As1 B3 P2 in No. 36 / r2SCAN / ΔH_f: -0.34 eV per atom
As4 Be1 Cd1 Si2 (103) surface in No. 82 / r2SCAN (remark: may be polar) / specific surface energy: 0.81 J m⁻²
B1 Cu1 Ga2 N8 Si3 Zn1 in No. 7 / HSE06 / computed minimum vertical gap between the valence and conduction bands: 3.67 eV / computed band gap in the presence of spin-orbit coupling: 3.56 eV / ρ_calc: 5.12 g/cm^3 / energy above the convex hull of competing phases: 106 meV/atom
H2 Mg1 O2 Sr2 in No. 139 / HSE06 / volume per atom: 14.7 Å³ per atom
Al4 Ba7 Bi4 O7 in No. 163 / r2SCAN / ρ_calc: 5.40 g/cm^3 / crystal binding energy relative to isolated atoms: 4.92 eV per atom
As2 Ge3 Sr16 Te7 in No. 1 / r²SCAN+rVV10 / elastic modulus: 54 GPa
Fe2Ni3 in C2/m / r2SCAN / ρ_calc: 8.65 g/cm^3 / energy above the convex hull of competing phases: 41 meV/atom / crystal binding energy relative to isolated atoms: 4.72 eV per atom / density of states at the Fermi level: 0.66 per eV per atom
NaPd2 in Fd-3m / r2SCAN / ρ_calc: 7.37 g/cm^3 / energy above the convex hull of competing phases: -66 meV/atom / crystal binding energy relative to isolated atoms: 3.27 eV per atom / density of states at the Fermi level: 0.50 per eV per atom
GdGe39AsTe7Se32 in P1 / r2SCAN / ΔH_f: -0.18 eV per atom
F5 Ni1 Y1 in No. 15 / r2SCAN / volume per atom: 14.2 Å³ per atom
Cu1 Pd1 in No. 166 / r2SCAN / ΔH_f: -0.04 eV per atom [measured: Cu1 Pd1 (Pm-3m): formation enthalpy = -25.3 kJ/mol]
CsKAgNbS4 in I-4 / HSE06 / computed minimum vertical gap between the valence and conduction bands: 2.10 eV